Simulation summary

According to hybrid DFT (HSE06), AgCaI<sub>5</sub>Br [P1, no. 1] has a softest optical mode frequency at q = 0 (negative if unstable) of 24.72 cm⁻¹. At the DFT (LDA) level, MgLa2Y [P4mm] shows a density of states N(E) averaged over approximately E<sub>F</sub> ± 0.2 eV of 1.199 states/eV per atom and an average band velocity magnitude at E<sub>F</sub> of 2.909 10⁵ m/s. According to PBEsol+U, TiZn<sub>6</sub>O<sub>8</sub> [Fm-3m, no. 225] has a softest optical mode frequency at q = 0 (negative if unstable) of 66.06 cm⁻¹, an ε<sub>∞</sub> (isotropic average) of 5.017, a n<sub>∞</sub> (orientational average) of 2.240 and a signed birefringence (n<sub>ε</sub> − n<sub>ω</sub>) of 0.000. According to MACE-MPA-0 (machine-learned potential), Li2Nb2Se3S [P3m1] has a softest optical mode frequency at q = 0 (negative if unstable) of 42.78 cm⁻¹. At the DFT (LDA) level, PoGa<sub>2</sub>Se<sub>4</sub> [I4/m, no. 87] shows a computed bandgap of 1.2 eV. According to MACE-MPA-0+D3(BJ) (machine-learned potential), SrBaSe2O8 [No. 148] has a cell volume per atom of 16 Å3/atom. At the DFT-PBEsol level, Ir<sub>2</sub>CaBaGe<sub>6</sub> [Amm2, no. 38] (9 GPa) (remark: without LO-TO splitting) shows an ω<sub>max</sub>(Γ) of 287 cm⁻¹. At the DFT (r2SCAN) level, NbGeAs [P4/nmm, no. 129] shows a ρ<sub>ph</sub>(300 K) in the ab plane of 59.35 μΩ cm, a phonon contribution to the c-axis resistivity at 300 K of 83.21 μΩ cm, a λ<sub>ep</sub> of 0.420 and an electron mean free path at 300 K of 5.569 nm. At the DFT (r2SCAN) level, NaLa2InTe4 [P2/m] shows a cell volume per atom of 36 Å3/atom. According to DFT (r2SCAN), MoHf<sub>2</sub> [Cmcm, no. 63] (under uniaxial strain of +1% in the [010] direction) has a cell volume per atom of 20 Å3/atom. According to MS2, RhTaGe [F-43m, no. 216] has a computed bandgap of 1.1 eV. According to optB88-vdW, L12 Ni3Fe [Pm-3m] (+1.2% biaxial strain in the (001) plane) has a cell volume per atom of 11 Å3/atom. When unstrained Ni3Fe (Pm-3m) is measured, the volume is 11.14 Å³/atom (diffraction). At the DFT (LDA) level, SnSi<sub>2</sub> [I-4m2, no. 119] shows a cell volume per atom of 24 Å3/atom. At the DFT-PBEsol level, CsK2InCl4 [P2/m] (on the lattice of RbK2InCl4) shows a computed direct band gap of 3.379 eV. At the DFT (r2SCAN) level, Sn3BiSbSe6 [P312] shows a cell volume per atom of 29 Å3/atom. According to HISS+SOC, GaIn<sub>2</sub>As<sub>2</sub>Sb [P-3m1, no. 164] (+3.38% shear, axes [0001] and [1-100]) has a computed bandgap of 0.0 eV. At the PBEsol+SOC level, Ga<sub>4</sub>Co<sub>6</sub>VMn [C2/m, no. 12] shows a computed bandgap of 0.0 eV. At the hybrid DFT (HSE06) level, Ga<sub>2</sub>ZnSiAs<sub>4</sub> [I-42m, no. 121] (-1% biaxial strain parallel to (100)) shows a unit-cell edge length c of 11.04 angstrom, a volumetric mass density of 5.014 g/cm^3, an average nearest-neighbor distance of 2.394 angstrom, a shortest Si–neighbor distance in the first coordination shell of 2.359 angstrom, a longest center-to-vertex distance in the Si coordination polyhedron of 2.359 angstrom and an out-of-plane strain normal to (100) of 0.856 %. According to PBEsol+D3(BJ), Ca<sub>3</sub>S<sub>2</sub>Te [P-3m1, no. 164] has a Debye temperature from elastic wave velocities of 374.6 K. According to r2SCAN+SOC, AuNbTi<sub>2</sub> [Fm-3m, no. 225] has a cell volume per atom of 16 Å3/atom. According to vdW-DF-cx, ZnSr<sub>2</sub>As<sub>2</sub> [P3m1, no. 156] has a Voigt–Reuss–Hill shear modulus of 16.40 GPa, a Hill-averaged Young's modulus of 43.31 GPa, a single-crystal elastic constant C11 of 80.29 GPa, a single-crystal elastic constant C12 of 29.60 GPa, a single-crystal elastic constant C13 of 23.14 GPa and a single-crystal elastic constant C33 of 56.20 GPa. At the DFT-PBEsol level, rubidium azide [R-3m, no. 166] (remark: doubtful) shows a directional harmonic mean hole mass ⟨1/m<sub>h</sub>*⟩⁻¹ of 2.187 m_e. According to SCAN, YAsO<sub>3</sub> [R3m, no. 160] has an E<sub>form</sub> of -2.7 eV atom⁻¹. At the hybrid DFT (HSE06) level, ZnPb2Se3 [P-3m1] shows an E<sub>form</sub> of -0.5 eV atom⁻¹.